Computed values

Experimentally, ThC2 (C2/c) has a volume of 14.69 Å³/atom (diffraction). We ran r²SCAN on α-thorium dicarbide (C2/c, No. 15) and found that its atomic volume is 16 A^3/atom.